Computed values

Within LDA, LaNdCuO4 in No. 107 is found to have a magnetic moment per atom of 0.39 μB/atom.
Within WC, FePdNi2 in No. 160 is found to have a magnetic moment per atom of 1.09 μB/atom.
La2Co2AlAs in No. 99 (+1.5% biaxial strain in the (001) plane, other dimensions held) was studied in PBEsol, where its magnetic moment per atom equals 0.18 μB/atom.
Within PBE+U, CsMnI3 in No. 194 (-2.4% biaxial strain in the (0001) plane) is found to have a magnetic moment per atom of 0.00 μB/atom.
Within PBE, cubic KMnF3 (spins alternating (110) planes) is found to have a magnetic moment per atom of 0.00 μB/atom.
Within vdW-DF-cx, NiPS3 in No. 12 (+1% uniaxial strain along [100]) (remark: not the ground state) is found to have a magnetic moment per atom of 0.26 μB/atom.
Within HSE06, RbYCr2O6 in No. 123 (spins ferromagnetic) is found to have a magnetic moment per atom of 0.40 μB/atom.
Experimentally, CoNi3 (alloy, Fm-3m) has a saturation moment per atom of 0.9625 μB (magnetic induction). L12-ordered CoNi3 was studied in LDA, where its magnetic moment per atom equals 0.92 μB/atom.
In the lab, unstrained SrRuO3 (orthorhombic) shows a saturation moment per atom of 0.28 μB (low temperature). Within PBEsol, SrRuO3 in No. 140 (+1% biaxial strain in the (001) plane) is found to have a magnetic moment per atom of 0.31 μB/atom.
CaFeSi2O6 in C2/c (spins alternating (001) planes) was studied in r2SCAN, where its magnetic moment per atom equals 0.00 μB/atom.
FeCoB in Cm (+1.6% uniaxial strain along [010]) was studied in LAK, where its magnetic moment per atom equals 1.28 μB/atom.
AgBiMn2O6 in No. 65 was studied in r2SCAN, where its magnetic moment per atom equals 0.60 μB/atom.
HfNbTi2O8 in No. 35 (at 10 GPa) was studied in PBEsol, where its magnetic moment per atom equals 0.05 μB/atom.
SrCrNiO4 in No. 59 was studied in r2SCAN, where its magnetic moment per atom equals 0.41 μB/atom.
Mn3IrN in No. 115 was studied in r2SCAN, where its magnetic moment per atom equals 0.00 μB/atom.
RuNi2Cu in Cmmm (on the lattice of CoNi2Cu) was studied in LDA (remark: doubtful), where its magnetic moment per atom equals 0.00 μB/atom.
CsCrOF3 in No. 55 was studied in r2SCAN, where its magnetic moment per atom equals 0.00 μB/atom.
When unstrained MnSi (P213) is measured, the saturation moment per atom is 0.2 μB (magnetization measurement). B20 MnSi in P213 (-0.5% biaxial strain in the (001) plane) was studied in PBEsol, where its magnetic moment per atom equals 0.46 μB/atom.
Experiment gives Fe0.5Ni0.5 (alloy, Fm-3m) at ambient pressure a saturation moment per atom of 1.65 μB (magnetisation). Within PBE, tetrataenite (NiFe) (at 15 GPa) is found to have a magnetic moment per atom of 1.50 μB/atom.
Within LDA, IrCo2 in No. 164 (-1.2% uniaxial strain along [0001]) (remark: not the ground state) is found to have a magnetic moment per atom of 0.90 μB/atom.
Within AM05, FeCoPd in No. 156 is found to have a magnetic moment per atom of 1.56 μB/atom.
Experiment gives unstrained MnB2 (AlB2 type, P6/mmm) a saturation moment per atom of 0.0833 μB (bulk magnetic measurements). MnB2 in No. 191 (+3% biaxial strain in the (0001) plane) was studied in AM05, where its magnetic moment per atom equals 0.00 μB/atom.
Within r2SCAN, TiCo2Ni in No. 123 (+0.8% biaxial strain in the (100) plane) (remark: doubtful) is found to have a magnetic moment per atom of 0.45 μB/atom.
Within WC, NiPt6Ge in P4/mmm is found to have a magnetic moment per atom of 0.00 μB/atom.